Computed values

| Crystal | Space group | Case | Method | Remark | Result | lab value |
|---|---|---|---|---|---|---|
| Lu3As2Se | P-3m1 | - | SevenNet-l3i5 (machine-learned potential) | without LO-TO splitting | ω_max(Γ) 190 cm⁻¹ | - |
| Ba₆Zn₂CdIn₃ | Immm, orthorhombic | - | mBEEF | doubtful: it includes the strain energy of another functional's geometry | formation energy from the elements -0.4 eV/atom | - |
| ScPt₂Si₂ | I4/mmm, tetragonal | constrained to the TbPt₂Si₂ lattice | PBEsol | - | electronic DOS in a window of about ±0.2 eV centered on the Fermi energy 0.670 states/eV per atom | - |
| BaY₂N₂ | I4/mmm, tetragonal | - | SevenNet-l3i5 (machine-learned potential) | - | formation energy from the elements -1.0 eV/atom | - |
| Mg2Mn2S3Se | Cm | +2% uniaxial strain along [001] | r2SCAN | - | total magnetic moment per atom 0.0 μ_B/atom | - |
| NiAs-type CrS | P6₃/mmc, hexagonal | constrained to the TiS lattice | HSE06 | - | electronic DOS in a window of about ±0.2 eV centered on the Fermi energy 0.401 states/eV per atom; spin polarisation near the Fermi level 41.25 %; largest local magnetic moment (spin contribution) 3.630 μ_B | unstrained CrS (monoclinic, C2/c): ordered moment = 3.4 μB (for Cr, neutron diffraction) |
| Co2TiSi2 | I4/mmm | - | r2SCAN | - | electronic DOS in a window of about ±0.2 eV centered on the Fermi energy 0.485 states/eV per atom; Hill shear modulus 103.3 GPa; VRH Young's modulus 263.6 GPa; C11 309.5 GPa; C12 136.3 GPa; C13 126.8 GPa | - |
| KRhSe2 | R-3m | - | PET-OMat-S (machine-learned potential) | - | bulk elastic modulus 50 GPa | - |
| AlTe | C2/m, monoclinic | - | PBEsol+D3(BJ) | - | directionally averaged hole effective mass (harmonic mean) 0.585 m_0 | - |
| PtCo₂Pd | P3m1, trigonal | - | PBEsol | - | volume 13 Å^3/atom | - |
| MnPtPd2 | P4/mmm | - | PBEsol | - | a 3.847 Å; cell parameter along the c axis 3.866 Å; D_calc 13.43 g/cm^3; mean distance to the closest neighbouring atom 2.721 Å | - |
| Hf₂NbTl | Cmcm, orthorhombic | - | optPBE-vdW | doubtful: it includes the strain energy of another functional's geometry | formation energy from the elements 0.1 eV/atom | - |
| CaReF₆ | R3̄, rhombohedral | [0001] axis strained uniaxially by -0.8% | HSE06 | - | total magnetic moment per atom 0.4 μ_B/atom | - |
| CHCl₃ | P6₃, hexagonal | 3 GPa | r²SCAN+D3(BJ) | doubtful | directionally averaged hole effective mass (harmonic mean) 2.947 m_0 | - |
| K₃OsS₄ | I4/mmm, tetragonal | - | MACE-MPA-0 (machine-learned potential) | doubtful: it relaxed to a cell whose proportions differ from the given one's by over 8%; without LO-TO splitting | ω_max(Γ) 388 cm⁻¹ | - |
| Pb₅SnS₃Te₃ | P3m1, trigonal | - | HSE06 | - | optical absorption threshold at 10 per micron 1.571 eV; optical reflectance for 589 nm light 55.88 %; n at 589 nm 6.095; absorption index k at 589 nm 2.218; n at 193 nm 1.027; absorption index k at 193 nm 1.542 | - |
| SnSe₂ | Pa3̄, cubic | - | LDA | - | formation energy from the elements -0.2 eV/atom | SnSe2 (P-3m1): formation enthalpy = -120 kJ/mol (298 K, thermochemical tables) |
| Nb₁₁W | Immm, orthorhombic | - | r²SCAN-L | - | calculated energy band gap 0.0 eV | - |
| RuCo₂NiGe₂ | P3m1, trigonal | - | HSE06 | doubtful | volume 13 Å^3/atom | - |
| CdGe₂ | R3̄m, rhombohedral | - | LDA | - | volume 21 Å^3/atom | - |
| SrRuTeO6 | P312 | - | SCAN | doubtful: it includes the strain energy of another functional's geometry | formation energy from the elements -1.8 eV/atom | - |
| TaZnPd6 | P-6m2 | - | r2SCAN | - | formation energy from the elements -0.4 eV/atom | - |
| Ca₂Ir₄ZnSn₃ | P4̄m2, tetragonal | - | BLYP | - | electronic DOS in a window of about ±0.2 eV centered on the Fermi energy 0.409 states/eV per atom | - |
| Au₆CdSb | Pmm2, orthorhombic | - | r2SCAN | - | volume 19 Å^3/atom | - |